rev-vdW-DF2 run on Hf3S2Se2Te2 (C2/m) finished: near-Fermi-level density of states (DOS, window half-width ≈ 0.2 eV) = 0.155 states/eV per atom
GFN1-xTB (tight binding) run on PtSe2, sheet finished: frequency of the highest optical mode at Γ in the computed cell = 218.4 cm-1
r²SCAN run on Al2PAs (Pm), C substituting for P (site 2 of 3), 8.33% C finished: computed largest gap near EF = 1.560 eV, computed E_gap (HOMO-LUMO) = 0.000 eV
PBE0 run on In3AlGaAs5 (Cm) (remark: doubtful: it includes the strain energy of another functional's geometry) finished: formation energy referenced to the Imm2 phases of In3Ga2As5 and In3Al2As5 = 0.142 meV atom⁻¹
GGA-PBEsol run on CdSnPAs (R3m), (11-20) surface plane, 8.5 Å thin film finished: computed direct band gap = 0.423 eV
GGA-PBE run on LiRhO2 (I41/amd), substitutional Cd impurity at the Li site, sublattice concentration 1/8 finished: substitution energy E_sub = 3.85 eV
rev-vdW-DF2 run on WS2 (P63/mmc) finished: V/N = 18.0 Å³ per atom [measured: volume 17.68 Å³/atom (diffraction)]
GGA-PBE run on CrSi2 (I4/mmm), (110) surface plane, 8.6 Å thin film (remark: doubtful) finished: near-Fermi-level density of states (DOS, window half-width ≈ 0.2 eV) = 0.699 states/eV per atom
r2SCAN+D3(BJ) run on WMoS2Se2 (Pm), sheet, thickness 1 layer (remark: doubtful) finished: IP = 6.09 eV
Stillinger-Weber (force field) run on Cd5S4Te (R3m) finished: V/N = 26.5 Å³ per atom
r²SCAN run on In2AlGaSe4, sheet finished: enthalpy of formation = -0.64 eV/atom
HSE06@PBE run on wurtzite GaAs (P63mc), (11-20) surface plane, 12.2 Å thin film finished: computed band gap = 1.55 eV [measured: bulk GaAs (zincblende, F-43m): band gap 1.42 eV (297 K, earlier measurement quoted from literature)]